[rVV10] C3H9In in No. 86, at 4.5 GPa: unit-cell edge length a = 12.01 Å, c lattice constant = 5.786 Å, mass density = 2.545 g/cc, ⟨d_NN⟩ = 1.175 Å, smallest first-neighbour distance of hydrogen = 1.088 Å, largest H–ligand distance in the first coordination shell = 1.096 Å [lab value: C3H9In (P42/n) at ambient pressure: a = 13.045, c = 6.278 Å (100 K, diffraction)]
[DFT (r2SCAN)] C1 Cr1 N2 Ti2 in No. 42: unit-cell edge length a = 4.236 Å, lattice constant b = 4.237 Å, c lattice constant = 12.65 Å, mass density = 5.493 g/cc, ⟨d_NN⟩ = 2.080 Å, smallest first-neighbour distance of titanium = 2.078 Å
[hybrid DFT (HSE06)] antiperovskite Ca3SnO, -0.75% uniaxial strain along [111]: unit-cell edge length a = 4.824 Å, mass density = 3.772 g/cc, ⟨d_NN⟩ = 2.610 Å, smallest first-neighbour distance of tin = 3.401 Å, largest Sn–ligand distance in the first coordination shell = 3.421 Å, average transverse strain = 0.108 % [lab value: unstrained Ca3SnO (Pm-3m): a = 4.827 Å (single crystal, 295 K, single-crystal X-ray diffraction)]
[DFT (r2SCAN)] B2 Ca1 S6 Y1 in No. 148: unit-cell edge length a = 6.159 Å, c lattice constant = 20.84 Å, mass density = 2.496 g/cc, ⟨d_NN⟩ = 2.004 Å, smallest first-neighbour distance of calcium = 2.840 Å, largest Ca–ligand distance in the first coordination shell = 2.840 Å
[DFT (PBEsol)] Pt3 S3 Se2 Te1 in No. 8, +0.8% biaxial strain in the (001) plane: unit-cell edge length a = 11.97 Å, lattice constant b = 3.732 Å, c lattice constant = 8.346 Å, mass density = 8.704 g/cc, ⟨d_NN⟩ = 2.436 Å, smallest first-neighbour distance of sulfur = 2.349 Å
[DFT (r2SCAN)] Ag1 In5 in No. 140, at 3 GPa: unit-cell edge length a = 7.039 Å, c lattice constant = 11.42 Å, mass density = 8.005 g/cc, ⟨d_NN⟩ = 2.932 Å, smallest first-neighbour distance of silver = 2.856 Å, largest Ag–ligand distance in the first coordination shell = 2.970 Å
[r²SCAN+D3(BJ)] monoclinic tetrathiafulvalene (C6H4S4), at 1.5 GPa: unit-cell edge length a = 7.108 Å, lattice constant b = 3.739 Å, c lattice constant = 13.31 Å, mass density = 1.954 g/cc, ⟨d_NN⟩ = 1.305 Å, smallest first-neighbour distance of carbon = 1.079 Å [lab value: C6H4S4 (P21/c): a = 7.352, b = 4.018, c = 13.901 Å (single crystal, 290 K, single-crystal X-ray diffraction, on the paper's own axes)]
[DFT (PBEsol)] RbTiBr3 in P63/mmc, -2.4% biaxial strain in the (11-20) plane: unit-cell edge length a = 7.469 Å, c lattice constant = 5.637 Å, mass density = 4.449 g/cc, ⟨d_NN⟩ = 2.798 Å, smallest first-neighbour distance of rubidium = 3.509 Å, largest Rb–ligand distance in the first coordination shell = 3.866 Å [lab value: unstrained RbTiBr3 (P63/mmc): a = 7.527, c = 6.316 Å (experimental cell quoted from ICSD 154257)]
[DFT (PBEsol)] Na2AlBO4 in I-4: unit-cell edge length a = 4.870 Å, c lattice constant = 7.005 Å, mass density = 2.953 g/cc, ⟨d_NN⟩ = 1.742 Å
[hybrid DFT (HSE06)] Br6 Sb1 Sn1 Tl1 in No. 149, -2.4% biaxial strain in the (0001) plane: unit-cell edge length a = 7.306 Å, c lattice constant = 7.593 Å, mass density = 4.372 g/cc, ⟨d_NN⟩ = 2.888 Å, smallest first-neighbour distance of antimony = 2.807 Å, largest Sb–ligand distance in the first coordination shell = 2.807 Å
[DFT (r2SCAN)] Ga3 In1 Zn4 Zr8 in No. 71: unit-cell edge length a = 6.099 Å, lattice constant b = 7.931 Å, c lattice constant = 12.50 Å, mass density = 7.228 g/cc, ⟨d_NN⟩ = 2.925 Å, smallest first-neighbour distance of zirconium = 2.902 Å
[DFT (r2SCAN)] Cd5 Mg2 S1 Te6 in No. 8, +2% uniaxial strain along [010]: unit-cell edge length a = 32.52 Å, lattice constant b = 4.644 Å, c lattice constant = 6.298 Å, mass density = 5.011 g/cc, ⟨d_NN⟩ = 2.729 Å, smallest first-neighbour distance of cadmium = 2.579 Å
[hybrid DFT (HSE06)] K2 Se1 Sn1 Te1 in No. 11, +2.25% uniaxial strain along [010]: unit-cell edge length a = 9.245 Å, lattice constant b = 4.585 Å, c lattice constant = 9.783 Å, mass density = 3.317 g/cc, ⟨d_NN⟩ = 2.952 Å, smallest first-neighbour distance of selenium = 2.578 Å
[DFT (r2SCAN)] LaPtGe2 in Cmcm: unit-cell edge length a = 4.418 Å, lattice constant b = 17.30 Å, c lattice constant = 4.429 Å, mass density = 9.405 g/cc, ⟨d_NN⟩ = 2.692 Å, smallest first-neighbour distance of germanium = 2.472 Å [lab value: a = 4.377, b = 17.186, c = 4.394 Å (X-ray diffraction, on the paper's own axes)]
[DFT (r2SCAN)] Al5 As1 Ga1 P5 in No. 156: unit-cell edge length a = 3.892 Å, c lattice constant = 19.06 Å, mass density = 2.885 g/cc, ⟨d_NN⟩ = 2.374 Å
[DFT (r2SCAN)] Ta2CoIrGe2 in Pmc21, -1.2% biaxial strain in the (100) plane: unit-cell edge length a = 3.840 Å, lattice constant b = 7.189 Å, c lattice constant = 6.305 Å, mass density = 14.47 g/cc, ⟨d_NN⟩ = 2.456 Å, smallest first-neighbour distance of tantalum = 2.600 Å
[DFT (PBEsol)] O4 Ti1 Zr1 in No. 109, at 3 GPa: unit-cell edge length a = 6.646 Å, c lattice constant = 6.178 Å, mass density = 4.944 g/cc, ⟨d_NN⟩ = 1.958 Å, smallest first-neighbour distance of zirconium = 2.050 Å, largest Zr–ligand distance in the first coordination shell = 2.091 Å [lab value: O4 Ti1 Zr1 (orthorhombic, Pbcn) at ambient pressure: density 5.15 g/cm³ (theoretical density from unit cell)]
[DFT (r2SCAN)] Al6 Ti1 W1 in No. 12, +1% uniaxial strain along [100]: unit-cell edge length a = 9.298 Å, lattice constant b = 3.769 Å, c lattice constant = 7.635 Å, mass density = 5.374 g/cc, ⟨d_NN⟩ = 2.678 Å, smallest first-neighbour distance of titanium = 2.681 Å
[DFT (PBEsol)] Fe1 Mn1 in No. 65, -1.2% biaxial strain in the (010) plane (remark: doubtful): unit-cell edge length a = 3.426 Å, lattice constant b = 10.50 Å, c lattice constant = 3.431 Å, mass density = 8.941 g/cc, ⟨d_NN⟩ = 2.425 Å, smallest first-neighbour distance of manganese = 2.424 Å
[DFT (PBEsol)] Co3 Fe2 Ni1 Pt2 in No. 38: unit-cell edge length a = 2.801 Å, lattice constant b = 5.552 Å, c lattice constant = 12.28 Å, mass density = 12.82 g/cc, ⟨d_NN⟩ = 2.444 Å
[hybrid DFT (HSE06)] Cd3 Mg3 S2 Se4 in No. 156, -2% uniaxial strain along [11-20]: unit-cell edge length a = 4.230 Å, c lattice constant = 20.62 Å, mass density = 4.168 g/cc, ⟨d_NN⟩ = 2.543 Å, smallest first-neighbour distance of magnesium = 2.441 Å, largest Mg–ligand distance in the first coordination shell = 2.580 Å
[r²SCAN+D3(BJ)] C2 N2 S2 Se1 in No. 62, at 0.5 GPa: unit-cell edge length a = 9.571 Å, lattice constant b = 12.77 Å, c lattice constant = 4.249 Å, mass density = 2.497 g/cc, ⟨d_NN⟩ = 1.461 Å, smallest first-neighbour distance of nitrogen = 1.163 Å [lab value: C2 N2 S2 Se1 (Pnma): a = 9.87, b = 13.03, c = 4.44 Å (diffraction, on the paper's own axes)]
[r²SCAN+rVV10] C1 Se2 in No. 167: unit-cell edge length a = 12.36 Å, c lattice constant = 15.76 Å, mass density = 3.251 g/cc, ⟨d_NN⟩ = 1.696 Å, shortest C–X distance (X any atom) = 1.693 Å
[DFT (PBEsol)] RuCoNi2Si8 in R-3m, -2% uniaxial strain along [1-100]: unit-cell edge length a = 3.762 Å, c lattice constant = 38.12 Å, mass density = 5.279 g/cc, ⟨d_NN⟩ = 2.312 Å, smallest first-neighbour distance of nickel = 2.313 Å, largest Ni–ligand distance in the first coordination shell = 2.348 Å